Calculated properties

formula & symmetry & case & functional & remark & result & lab value \\
\hline
trigonal TiSSe & No. 156 & on the lattice of HfSSe & PBE+D3(BJ) & - & elastic constant C44 8.78 GPa & - \\
wurtzite AlAs & P63mc & - & RPBE+D3 & without LO-TO splitting & top optical phonon 361 cm-1 & AlAs (zinc blende, F-43m): highest zone-centre phonon 363 cm⁻¹ (Raman) \\
trigonal Ga$_4$SeS$_3$ & No. 156 & +3.6% biaxial strain in the (0001) plane, other dimensions held & PBE+D3(BJ) & - & mean distance to the nearest neighbour 2.424 Å; shortest distance from S to its first shell of neighbours 2.406 Å; longest distance from S to its first shell of neighbours 2.409 Å & - \\
Bi4S3Te3 & R3m & - & r²SCAN & - & computed band gap 0.41 eV & Bi2Te1.5S1.5 (alloy, R-3m): band gap 0.2 eV (ARPES at 10-80 K) \\